With r²SCAN, we obtain for CaLiN (P2_1/c, No. 14) an E_f of -0.75 eV per atom. When CaLiN (Pnma) is measured, the formation enthalpy is -217 kJ/mol (powder, high-temperature oxide melt drop solution calorimetry).

Calculations on NiO6Ta2 (P321, No. 150) with r2SCAN+U yield a wavenumber of the lowest optical phonon at the Γ point of 65 cm-1.

Calculations on C2Li2 (Immm, No. 71) with HSE yield a theoretical smallest valence-to-conduction band separation at the same k-point of 4.68 eV.

With r2SCAN+rVV10, we obtain for a (110) slab of B4O12Si3 (F-43c, No. 219) (remark: perhaps lowered by a distortion) a surface energy σ of 1.19 J/m^2.

Calculations on Cd6InSb4I3 (R3) with r²SCAN yield a volume of 37.4 Å³/atom.

Calculations on B2BeN2 (P3m1, No. 156) with r²SCAN yield an E_f of -0.66 eV per atom.

With phonons alone in r2SCAN, at 300 K, we obtain for MoN3V2 (P-62m, No. 189) a mean free path of conduction electrons at room temperature with the r2SCAN meta-GGA of 10.5 nm.

Calculations on KBaTiTaO6 (R3m) with TASK yield a theoretical smallest vertical gap minus fundamental gap at the TASK level of 0.00 eV.

Calculations on LuAu3In2 (P-3m1) with r²SCAN yield an E_f of -0.51 eV per atom.

With r²SCAN, we obtain for Bi3K3O18Ti4V2 (Pm, No. 6) an E_f of -2.54 eV per atom.

With HSE, we obtain for rock-salt CdO a theoretical smallest valence-to-conduction band separation at the same k-point of 2.35 eV. In experiments on it, the smallest direct gap is 2.2 eV.

Calculations on SrCa2LaIr (Cmcm) with r²SCAN yield an E_f of -0.36 eV per atom.

With r2SCAN+rVV10, we obtain for BiTiSbO6 (P312) a crystallographic density Dx of 6.77 g cm⁻³, an energy relative to competing phases of 36 meV/atom and a cohesive energy of the solid of 5.19 eV per atom.

Calculations on Co2HfSi2W (P-4m2, No. 115) with r²SCAN yield a total magnetic moment per atom of 0.00 Bohr magnetons per atom.

Calculations on a (2-1-16) slab of ordered NaSn0.5Ge0.5I1.5Br1.5 (R3, No. 146) with r2SCAN+rVV10 yield a surface energy σ of 0.19 J/m^2.

Calculations on Li2PtSb (F-43m, No. 216) with r²SCAN yield a ρph(300 K) along the best-conducting direction (r2SCAN) of 16.60 μΩ·cm, a resistivity ratio of the least conductive to the most conductive direction at the r2SCAN level of 1.00, a resistivity due to phonon scattering at 77 K, calculated with Ziman's formula of 3.29 μΩ·cm, a r2SCAN relative temperature coefficient of the electron-phonon resistivity, d(ln ρ)/dT, at room temperature of 0.355 % per K, a τ_Drude (300 K, r2SCAN) of 7.7 fs and a r2SCAN plasma frequency of 6.19 eV.

Calculations on Ag2Au4Bi (Cmcm, No. 63) with r²SCAN yield a compression modulus of 95 GPa.

With Boltzmann equation in r2SCAN, with Hf's mass set to 118.7, we obtain for HfSnO4 (Cmmm) (temperature: 300, mass of: Hf, mass: 118.7) a relative coherence contribution to the lattice thermal conductivity at room temperature (BTE, r2SCAN, one element's mass changed) of 0.99 %, a relative weight of four-phonon processes in the scattering of heat-conducting phonons at room temperature after changing the mass of one atomic species (r2SCAN Boltzmann transport) of 3.5 %, a κ-weighted median phonon MFP at room temperature with mass substitution on one element (Boltzmann transport, r2SCAN meta-GGA) of 74.8 nm, a κL along a at room temperature (BTE, r2SCAN, one element's mass modified) of 28.78 W m-1 K-1, a κl,b (300 K, BTE, r2SCAN, mass substitution on one element) of 28.82 W m-1 K-1 and a lattice thermal conductivity along the c axis at room temperature (BTE, r2SCAN, one element's mass modified) of 47.81 W m-1 K-1.

Calculations on Ga3Ni4Sc13 (P4_2/nmc, No. 137) with r²SCAN yield a compression modulus of 76 GPa.

With GGA-PBEsol, we obtain for Hf2AlC MAX phase (P63/mmc) a crystallographic density Dx of 10.10 g cm⁻³, an energy relative to competing phases of 7 meV/atom and a density of states at the Fermi energy of 0.27 per eV per atom. As measured, it has a density of 9.94 g/cm³ (theoretical density from lattice parameters).

Calculations on Na3SbTe3 (P2_13, No. 198) with r2SCAN+rVV10 yield a crystallographic density Dx of 4.40 g cm⁻³, an energy relative to competing phases of 9 meV/atom and a cohesive energy of the solid of 2.73 eV per atom.

With G₀W₀@PBEsol, we obtain for AlOs4Si3 (P4/mmm, No. 123) (start: PBEsol) a τe at 2 eV (G₀W₀, PBEsol starting point) of 12.5 fs, a hot-electron inelastic scattering length at 2 eV by G0W0 starting from PBEsol of 4.6 nm, a hole lifetime at 2 eV (G0W0 on PBEsol) of 7.2 fs, a hole IMFP at 2 eV from PBEsol-based G0W0 of 3.0 nm and a hot-electron inelastic scattering length at 5 eV by G0W0 starting from PBEsol of 2.6 nm.

With GGA-PBEsol, we obtain for a (201) slab of B2Hf2Re (P4/mbm, No. 127) an electron work function of 4.34 eV.

With r²SCAN, we obtain for a (110) slab of BiO3Tl3 (P2_13, No. 198) a surface energy σ of 0.15 J/m^2.

With r²SCAN, we obtain for ordered Hf0.5Ti0.5B (Pmc2_1, No. 26) a modulus of elasticity in shear of 181 GPa and a Young's modulus of 420 GPa.

Calculations on O3TiV (R-3, No. 148) with r2SCAN+U yield a crystallographic density Dx of 4.65 g cm⁻³ and an energy relative to competing phases of -29 meV/atom.

Calculations on Be2C3Ti2 (P-3m1, No. 164) with r²SCAN yield an E_f of -0.68 eV per atom.

With r2SCANh, of the electrons alone, at long wavelengths, we obtain for LiGa2PS2 (Cmc21) an optical anisotropy Δn of 0.201 and a refractive index n of 2.353.

With HSE, we obtain for Al4Ga2O9 (P-3c1, No. 165) an E_f of -2.74 eV per atom.

With HSE06+D3, we obtain for stannite-type CdCu2SiTe4 a theoretical smallest valence-to-conduction band separation at the same k-point of 1.48 eV, a crystallographic density Dx of 6.03 g cm⁻³ and an energy relative to competing phases of -12 meV/atom. Experiment gives it a density of 5.8811 g/cm³ (tetragonal, calculated from X-ray cell).

Calculations on PrBO3 (Pnma) with HSE yield a crystallographic density Dx of 5.51 g cm⁻³ and an energy relative to competing phases of -84 meV/atom.

With r2SCAN+U, we obtain for FeO14P4Sb (Pna2_1, No. 33) a largest atomic magnetic moment of 4.10 μB, a μ_0M_s of 0.00 T and a min(E_non-FM) − EFM of -1 meV per magnetic atom.